Cs2FeO(PO4) [Ama2] by r2SCAN+U -> largest atomic moment 3.67 μB, magnetisation 0.00 T, lead of parallel spins over the best other order -218 meV per magnetic atom
triclinic CH10O4N2S2 [P1, No. 1], nonmagnetic calculation by r2SCAN+D4 -> calculated band gap 4.87 eV
trigonal lithium dysprosium sulfide (LiDyS2) [P-3m1, No. 164] by hybrid DFT (HSE06) (remark: 4f levels left out) -> calculated band gap 2.72 eV
CdI2-type hafnium(IV) telluride by r2SCAN+rVV10 -> volume 30.9 Å³/atom
monoclinic intermetallic Ce4Ni15Al5 [P2/m, No. 10] by DFT (r2SCAN) (remark: the magnetic order is undecided) -> net moment 0.02 μB/atom
Tm4MgS7 [P63] by DFT (r2SCAN) -> volume 23.9 Å³/atom
cubic CsVO3 (cesium vanadium trioxide) [Pm-3m, No. 221] by r2SCAN+rVV10 -> volume 12.3 Å³/atom; vs measured: CsVO3 (Pbcm): volume = 19.11 Å³/atom (diffraction)
orthorhombic francium copper neptunium telluride (FrCuNpTe3) [Cmmm, No. 65] by r2SCAN+rVV10 -> shear modulus 17 GPa, Young's modulus 41 GPa
orthorhombic calcium chromium nitride (Ca3CrN3) [Cmcm, No. 63] by DFT (r2SCAN) -> volume 15.4 Å³/atom; vs measured: volume = 15.72 Å³/atom (diffraction)
orthorhombic potassium copper titanium selenide (K2Cu2TiSe4) [P222, No. 16] by DFT (r2SCAN) -> density 4.31 g/cm³, energy above competing phases 25 meV/atom, cohesive energy 3.79 eV/atom
tetragonal nickel iron tungsten nitride (NiFe2WN4) [I-42m, No. 121] by DFT (r2SCAN) -> net moment 0.00 μB/atom
CrBO3 [Pnma] by r2SCAN+U -> energy of formation -2.50 eV/atom
Sr3P2S8 [R-3m] by r2SCAN+rVV10 -> volume 23.1 Å³/atom
rhombohedral actinium nickel rhenium oxide (Ac2NiReO6) [R-3, No. 148] by r2SCAN+U+rVV10 -> density 10.21 g/cm³, energy above competing phases 54 meV/atom
orthorhombic GaAl2BO6 [Pmn21, No. 31] by hybrid DFT (HSE06) -> calculated least direct gap 6.58 eV
ThCoAl2P [I4mm] by DFT (r2SCAN) -> net moment 0.00 μB/atom